DFT results

Formula & Symmetry & Case & Functional & Result & measured \\
\hline
ZrNi2 & Fd-3m & at 6 GPa & EAM (force field) & volume 12.9 Å³ per atom & ZrNi2 (Fd-3m) at ambient pressure: volume = 13.78 Å³/atom (diffraction) \\
ordered WS$_{0.5}$Se$_{1.5}$ & P$\bar{3}$m1 & - & PBE+D3(BJ) & mean electron mass 0.51 electron masses & - \\
Y$_2$Mn$_2$N$_3$Cl$_3$ & P$\bar{6}$m2 & - & PBE+U & net moment 0.77 μB per atom & - \\
WC-type MoP & - & +3.6% [11$\bar{2}$0] uniaxial strain & PBE & density of states within about 0.2 eV of the Fermi level 0.450 states/eV per atom; mean Fermi velocity 5.531 10⁵ m/s; energy relative to the unstrained cell 14.76 meV/atom; uniaxial stress, positive in tension 8.810 GPa & - \\